First-principles data

[LAK] L12 Pt3Ag, +1% uniaxial strain along [110]: mean Fermi speed = 4.057 10⁵ m/s, strain energy per atom = 0.611 meV/atom, uniaxial normal stress (compression negative) = 1.141 GPa
[PBEsol] Al3N2As (P3m1): enthalpy of formation = -0.75 eV per atom
[MACE-MPA-0 (machine-learned potential)] Zr3Si4C7 (R3m) (remark: without LO-TO splitting): highest Γ-point phonon frequency = 765 cm-1
[HSEsol] 10H-SiC (P3m1): atomic volume = 10.2 Å³ per atom; vs experiment: volume = 10.34 Å³/atom (diffraction)
[PBEsol] BaGeO3 (P2_12_12_1): enthalpy of formation = -2.35 eV per atom
[optB88-vdW] LiO2 (Immm): atomic volume = 9.3 Å³ per atom; vs experiment: LiO2 (Fm-3m): volume = 8.59 Å³/atom (diffraction)
[r²SCAN] K2SiP2 (Ibam): enthalpy of formation = -0.62 eV per atom
[SOGGA] ordered K1.5Na0.5Mo0.5W0.5O4 (P3m1), -0.5% uniaxial strain along [11-20]: calculated band gap Eg = 4.60 eV
[r²SCAN] Rb3CO3F (P6_3/m) (remark: doubtful): mh* (harmonic average over directions) = 4.873 m_e
[PBEsol] Cs5H4F (R-3m) (remark: without LO-TO splitting): highest Γ-point phonon frequency = 714 cm-1
[PBEsol] Mg2ZnS2Se (Cmc2_1): static dielectric constant = 7.7
[PBEsol] TmBi2O4Br (P4/mmm), +0.75% biaxial strain in the (001) plane: net magnetization = 0.25 μ_B/atom
[LDA] PdIn2 (Fm-3m): atomic volume = 20.6 Å³ per atom
[HSE06] BeZn4Te5 (R3m): calculated band gap Eg = 2.51 eV
[r2SCAN+SOC] Ca2YSe3 (C2/m): calculated band gap Eg = 0.00 eV
[PBEsol] Ba2MgCu (R3m), on the lattice of Ba2MgPd: electrical resistivity at 300 K = 49.7 μΩ·cm
[OFR2] MnAu2 (Immm): calculated band gap Eg = 0.00 eV
[PET-OMat-S (machine-learned potential)] HfTiPt2W2 (Imm2): atomic volume = 17.4 Å³ per atom
[r2SCAN+D3(BJ)] ZnSiN2 (R3m), -0.5% biaxial strain in the (10-10) plane: calculated band gap Eg = 1.20 eV
[PBEsol] MgGa2GeN4 (Pm): mh* (harmonic average over directions) = 1.248 m_e, G_VRH = 91.76 GPa, VRH-averaged elastic modulus E = 233.1 GPa, Poisson's ratio νH in the Hill approximation = 0.270, longitudinal wave velocity of the polycrystalline aggregate = 7.458 km/s
[PBEsol] ordered Ba0.5Sr0.25Ca0.25Se (P2/m): mh* (harmonic average over directions) = 0.441 m_e, G_VRH = 25.90 GPa, VRH-averaged elastic modulus E = 64.91 GPa, Poisson's ratio νH in the Hill approximation = 0.253, longitudinal wave velocity of the polycrystalline aggregate = 4.049 km/s
[rVV10] BiSb3Te6 (Cm): enthalpy of formation = -0.13 eV per atom
[PBEsol] CSi9 (I-4): vt (polycrystal) = 5.371 km/s, ΘD (elastic) = 681.2 K
[HSEsol] YNi2Al (P6_3/mmc), on the lattice of ScNi2Al: electronic density of states near the Fermi level (within about 0.2 eV) = 0.415 states/eV per atom
[r²SCAN] Ga2AlBP4 (R3m), -2.25% biaxial strain in the (11-20) plane, other dimensions held: lowest zone-centre optic mode frequency (negative when imaginary) = 70.75 cm-1
[PBEsol+SOC] Pb2Fe2OS2F2 (I4/mmm), -3% biaxial strain in the (001) plane: net magnetization = 0.81 μ_B/atom
[r2SCAN+D3(BJ)-ATM] ZnGa4P4S (R3m): mh* (harmonic average over directions) = 0.281 m_e
[LDA] Ti3Ni2Ga (P4/mmm): electronic density of states near the Fermi level (within about 0.4 eV) = 1.088 states/eV per atom
[PBEsol] zincite (ZnO), +1.5% shear strain between [0001] and [11-20] (remark: without LO-TO splitting): highest Γ-point phonon frequency = 532 cm-1; vs experiment: ZnO (P63mc): highest zone-centre phonon = 552 cm⁻¹ (the silent B1 mode, at 10 K, by inelastic neutron scattering, on a single crystal)
[PBEsol] AgCuAlTe3 (P1), on the lattice of AgMnAlTe3: electronic density of states near the Fermi level (within about 0.4 eV) = 0.496 states/eV per atom, highest Gamma-point phonon wavenumber of the calculated cell = 289.3 cm-1
[r²SCAN] RbKLi2Se2 (P4mm): calculated minimum vertical band gap = 3.111 eV
[PET-MAD-S 1.6+D3(BJ) (machine-learned potential)] Be2Zn3CdSe4Te2 (P1): atomic volume = 23.0 Å³ per atom